Q: What does HSE give for Bi₂CdO₄ (I4₁/amd)?
A: The calculated band gap is 4.2 eV.

Q: What does r2SCAN+rVV10 give for Sc3SbTe3 (I4132)?
A: The calculated band gap is 0.0 eV.

Task: estimate the HSE06+D3 result for CuSbS₃ (P2₁/c).
Answer: calculated band gap 1.5 eV

Task: estimate the r2SCANh result for perovskite SrBiO₃.
Answer: calculated band gap 1.4 eV

Task: estimate the r2SCAN+U result for LiV4OF11 (P1).
Answer: calculated band gap 0.6 eV

Q: What does HSE give for Rh₂Sn₃S₃ (R-3)?
A: The calculated band gap is 1.0 eV.

Task: estimate the DD-RSH-CAM with spin-orbit coupling result for AgMgGaTe₃ (C222₁).
Answer: calculated band gap 2.0 eV

Q: What does HSE give for Ca₂Pb₃O₈ (C2/m)?
A: The calculated band gap is 2.5 eV.

Q: What does r²SCAN give for Sc₂PdAl (Fm-3m)?
A: The calculated band gap is 0.0 eV.

Q: What does G0W0 with spin-orbit coupling give for argutite (GeO₂)?
A: The calculated band gap is 4.5 eV.
As measured, it has a band gap of 4.6 eV (rutile).

Task: estimate the HSE result for Zn3Te2Se (Cc).
Answer: calculated band gap 2.2 eV

Q: What does r²SCAN give for Hf2Pd3Hg (P4mm)?
A: The calculated band gap is 0.0 eV.

Task: estimate the HSE result for BaAlBO₄ (P2₁/c).
Answer: calculated band gap 5.4 eV

Task: estimate the HSE result for SrLaGaO₄ (P2₁2₁2₁).
Answer: calculated band gap 5.4 eV

Task: estimate the HSE result for Na₂SeO₄ (Fddd).
Answer: calculated band gap 5.7 eV

Task: estimate the r²SCAN result for CdSb₄O₉ (P2/c).
Answer: calculated band gap 2.6 eV

Q: What does HSE give for wadeite-type Rb₂TiSi₃O₉?
A: The calculated band gap is 5.1 eV.

Task: estimate the G0W0 with spin-orbit coupling result for MgCdZn₂S₄ (I-42m).
Answer: calculated band gap 3.7 eV

Q: What does r2SCANh give for PbTi3O7 (P21/m)?
A: The calculated band gap is 3.2 eV.

Q: What does HSE give for zincblende BePo?
A: The calculated band gap is 2.2 eV.

Task: estimate the r²SCAN result for MgZn3O4 (Pmn21).
Answer: calculated band gap 1.9 eV
In experiments on Mg0.25Zn0.75O (alloy, wurtzite, P63mc), the band gap is 3.8 eV (film, 300 K, optical absorption).

Q: What does HSE give for Nb₂Te₄O₁₃ (P-1)?
A: The calculated band gap is 3.9 eV.

Task: estimate the HSE result for Si(NH₂)₂F₂ (C2/m).
Answer: calculated band gap 7.5 eV

Q: What does r2SCANh give for Ga3BN4 (Cm)?
A: The calculated band gap is 3.6 eV.